{"formula": "NiRhCu8", "sg": "P2/m", "xc": "PBEsol", "electronic density of states near the Fermi level (within about 0.4 eV) [states/eV per atom]": 0.569, "arithmetic mean of the Voigt and Reuss shear moduli [GPa]": 68.57, "polycrystalline Young's modulus (Hill) [GPa]": 183.2, "highest Gamma-point phonon wavenumber of the calculated cell [cm-1]": 273.0, "E_mix (ref. NiCu4 and RhCu4, both R-3m) [meV atom⁻¹]": -6.322, "ν (Hill average)": 0.336}
{"formula": "RbKAg2Te2", "sg": "P-3m1", "xc": "PBEsol", "elastic Debye temperature θD [K]": 182.6}
{"formula": "PbCl2F", "sg": "I4/mmm", "xc": "r2SCAN", "formation energy from the elements [eV atom⁻¹]": -1.39}
{"formula": "InGa4AlSb6", "sg": "P3m1", "xc": "PET-OMAD-S (machine-learned potential)", "formation energy from the elements [eV atom⁻¹]": -0.10}
{"formula": "Sc3Ru2Zn", "sg": "P4/mmm", "xc": "PBEsol", "electronic density of states near the Fermi level (within about 0.2 eV) [states/eV per atom]": 0.630, "arithmetic mean of the Voigt and Reuss shear moduli [GPa]": 50.55, "polycrystalline Young's modulus (Hill) [GPa]": 132.8, "C11 [GPa]": 206.2, "C12 [GPa]": 90.67, "C13 [GPa]": 83.88}
{"formula": "HfPtPdAu", "sg": "I-4m2", "xc": "PBEsol", "formation energy from the elements [eV atom⁻¹]": -0.84}
{"formula": "Sr2CdO2ClBr", "sg": "I4mm", "xc": "PBEsol", "formation energy from the elements [eV atom⁻¹]": -2.13}
{"formula": "Hf2ZrRuN4", "sg": "P-6m2", "xc": "HSE06", "theoretical band gap [eV]": 0.00}
{"formula": "BaZnSi", "sg": "P6_3/mmc", "xc": "HSE06", "volume per atom [Å³/atom]": 27.2, "measured": "volume = 26.90 Å³/atom (diffraction)"}
{"formula": "BaAg2P2", "sg": "I4/mmm", "case": "using the BaCu2P2 cell parameters", "xc": "MS1", "electronic density of states near the Fermi level (within about 0.2 eV) [states/eV per atom]": 0.460}
{"formula": "Ca4MgTe3S2", "sg": "Imm2", "xc": "MS-PBEl", "volume per atom [Å³/atom]": 28.6}
{"formula": "ordered Sn0.5Si0.125Ge0.375", "sg": "Cm", "xc": "r2SCAN", "volume per atom [Å³/atom]": 28.3}
{"formula": "ordered Ga0.75Al0.25P0.5Sb0.5", "sg": "Cmm2", "case": "uniaxially strained by +4.5% along [001], zero transverse strain", "xc": "SevenNet-0 (machine-learned potential)", "strain energy Es [meV atom⁻¹]": 12.67, "uniaxial tensile stress (negative in compression) [GPa]": 3.487}
{"formula": "Cs2MoOBr5", "sg": "I4mm", "xc": "mBEEF", "volume per atom [Å³/atom]": 36.6}
{"formula": "ordered CdBeS0.5Se1.5", "sg": "P3m1", "xc": "HSE06", "theoretical minimum vertical band gap [eV]": 2.123}
{"formula": "W5NbAl2", "sg": "P-4m2", "xc": "PET-OMAD-S (machine-learned potential)", "incompressibility [GPa]": 229}
{"formula": "LaCoZn", "sg": "P-6m2", "xc": "RPA@r2SCAN", "formation energy from the elements [eV atom⁻¹]": -0.06}
{"formula": "K2CaSnGeS4", "sg": "Cm", "xc": "r2SCAN", "incompressibility [GPa]": 27}
{"formula": "Co3CuN", "sg": "Pm-3m", "xc": "r2SCAN", "volume per atom [Å³/atom]": 10.3}
{"formula": "MgHgTe2", "sg": "P-4m2", "case": "on the lattice of CdHgTe2", "xc": "PBEsol", "theoretical band gap [eV]": 0.55}
{"formula": "ZrAgAu", "sg": "I4mm", "case": "on the lattice of TiAgAu", "xc": "PET-OMat-S (machine-learned potential)", "remark": "without LO-TO splitting", "highest optical phonon frequency at Γ [cm-1]": 226}
{"formula": "ordered Hg0.25Cd0.75S0.25Se0.75", "sg": "Cm", "xc": "PBEsol", "elastic Debye temperature θD [K]": 177.8}
{"formula": "SrCa3P2", "sg": "R-3m", "xc": "HSE06+D3(BJ)", "electronic density of states near the Fermi level (within about 0.4 eV) [states/eV per atom]": 0.415, "arithmetic mean of the Voigt and Reuss shear moduli [GPa]": 12.35, "polycrystalline Young's modulus (Hill) [GPa]": 31.32, "C11 [GPa]": 60.52, "C12 [GPa]": 18.79, "C13 [GPa]": 8.01}
{"formula": "BeZnSi2As4", "sg": "I-42m", "xc": "PET-OMAD-S (machine-learned potential)", "lowest Γ-point phonon frequency excluding acoustic modes (imaginary reported as negative) [cm-1]": 92.13, "lattice thermal conductivity (κxx + κyy + κzz)/3 at 300 K [W/mK]": 34.52, "κL perpendicular to c at 300 K [W/mK]": 36.30, "lattice thermal conductivity parallel to c (300 K) [W/mK]": 30.97, "directionally averaged lattice thermal conductivity at 300 K without isotope scattering [W/mK]": 36.12}